Q: What does r2SCAN give for Rb2SrS2 (space group Ibam)?
A: The formation energy is -1.59 eV/atom.

Q: What does r²SCAN+U give for TiICl2 (space group P-1)?
A: The volume per atom is 31.5 Å³ per atom.

Q: What does r²SCAN+rVV10 give for sodium tetrachlorobismuthate (space group I41/a)?
A: The volume per atom is 25.4 Å³ per atom.

Task: estimate the PBEsol result for RbCu3O2 (space group C2/c).
Answer: magnetization M 0.00 μ_B/atom

Q: What does r²SCAN+rVV10 give for ordered ThTeBr0.5Cl1.5 (space group Cm)?
A: The density ρ is 6.07 g/cm3, the energy relative to competing phases is 53 meV per atom and the cohesive energy is 4.89 eV/atom.

Measurements on BiOF (P4/nmm) find a band gap of 3.4 eV.
Q: What does an optimally tuned hybrid with spin-orbit coupling give for zavaritskite (bismuth oxide fluoride) (space group P4/nmm)?
A: The theoretical band gap is 4.44 eV.

Q: What does r²SCAN+U give for CoTcF6 (space group R-3)?
A: The volume per atom is 13.1 Å³ per atom.

Task: estimate the r²SCAN+rVV10 result for BiAl2AsO6 (space group R3).
Answer: formation energy -2.34 eV/atom

Task: estimate the r2SCAN result for SrIr2Cu3 (space group Cmmm).
Answer: formation energy -0.14 eV/atom

Q: What does r²SCAN+U give for BaLaFeTiO6 (space group F-43m)?
A: The transport spin polarization for the optimal current direction is 0.0 %, the max. AM spin splitting is 0.00 eV and the average altermagnetic spin splitting is 0.000 eV.

Task: estimate the r²SCAN+rVV10 result for Ag2SiP2 (space group I-42d).
Answer: formation energy -0.11 eV/atom

Task: estimate the r2SCAN result for Fe3CoBe2 (space group Fmm2).
Answer: magnetization M 1.49 μ_B/atom

Experimentally, K2S3 (Cmc21) has a formation enthalpy of -467.3 kJ/mol (powder, 298.15 K, National Bureau of Standards selected value from evaluated thermochemical measurements).
Task: estimate the HSEsol result for potassium trisulfide (space group Cmc21).
Answer: formation energy -0.89 eV/atom

Task: estimate the r2SCAN result for TiCrC2 (space group P63/mmc).
Answer: largest atomic magnetic moment 0.32 μ_B, volume magnetization μ_0M 0.00 T, Fermi-level spin polarization magnitude 0.0 % and energy advantage of parallel spin alignment over the best alternative arrangement -0.5 meV per magnetic atom

Q: What does r2SCAN give for LiCa2In (space group Cmcm)?
A: The density ρ is 2.86 g/cm3, the energy relative to competing phases is 48 meV per atom, the cohesive energy is 2.38 eV/atom and the N(E_F) is 0.77 per eV per atom.

Q: What does r2SCAN give for PbNbSe2 (space group P-6m2)?
A: The density ρ is 7.72 g/cm3, the energy relative to competing phases is -12 meV per atom, the cohesive energy is 4.41 eV/atom and the N(E_F) is 0.46 per eV per atom.

Q: What does r2SCAN give for Zr4NbSiB2 (space group I4/mcm)?
A: The magnetization M is 0.12 μ_B/atom.

Q: What does PBE give for Mn2Al3Si (space group C2)?
A: The compression modulus is 150 GPa.

Task: estimate the r²SCAN+rVV10 result for RbAgNi4Se4 (space group P4/mmm).
Answer: magnetization M 0.00 μ_B/atom

In experiments on K2Sn2O3 (R-3m), the volume is 21.28 Å³/atom (diffraction).
Q: What does HSE06 give for cubic K2Sn2O3?
A: The volume per atom is 21.3 Å³ per atom.

Q: What does r²SCAN+rVV10 give for Mg3MnTe4 (space group Pm)?
A: The largest atomic magnetic moment is 4.39 μ_B, the volume magnetization μ_0M is 0.00 T and the energy advantage of parallel spin alignment over the best alternative arrangement is -27.6 meV per magnetic atom.

Task: estimate the r2SCAN result for Sr2Mg2ON2 (space group R-3m).
Answer: theoretical band gap 2.50 eV

Task: estimate the PBE result for LuMn6Ge6 (space group P6/mmm).
Answer: density ρ 8.35 g/cm3, energy relative to competing phases -62 meV per atom, cohesive energy 4.14 eV/atom and N(E_F) 0.29 per eV per atom

Task: estimate the r²SCAN+rVV10 result for Na2SrSe2 (space group P-3m1).
Answer: formation energy -1.69 eV/atom

Measurements on Na6Sn2S7 (C2/c) find a volume of 24.72 Å³/atom (diffraction).
Task: estimate the r2SCAN result for Na6Sn2S7 (space group C2/c).
Answer: volume per atom 24.7 Å³ per atom

Task: estimate the PBEsol+Gutzwiller result for CaNi5 (space group P6/mmm).
Answer: Gutzwiller mass enhancement m*/m 1.48, T-linear electronic heat capacity coefficient per formula unit within the Gutzwiller approximation (GA) 21.6 mJ/(mol K²) and Gutzwiller rms local moment √⟨m_z²⟩ at the most magnetic site 1.36 μ_B

Q: What does r²SCAN+rVV10 give for Au2SiS4 (space group I222)?
A: The volume per atom is 23.7 Å³ per atom.

Task: estimate the PBE result for TlAg5Te3 (space group P21/m).
Answer: theoretical band gap 0.00 eV

Q: What does r2SCAN give for Fe8Co7Cu (space group Pm-3m)?
A: The volume per atom is 11.5 Å³ per atom.

Task: estimate the r2SCAN result for CsCu2F7 (space group Pmma).
Answer: magnetization M 0.00 μ_B/atom

Q: What does PET-MAD, anharmonic (SCPH), static frequency at 300 K, on a structure that the potential relaxed and DFT didn't give for Rb3LaF6 (space group R3) (temperature: 300)?
A: The static frequency of the lowest Γ-point optical phonon at 300 K from SCPH with a machine-learned potential is 30 cm-1.

Task: estimate the r2SCAN result for LiBaBi (space group P-62m).
Answer: volume per atom 34.1 Å³ per atom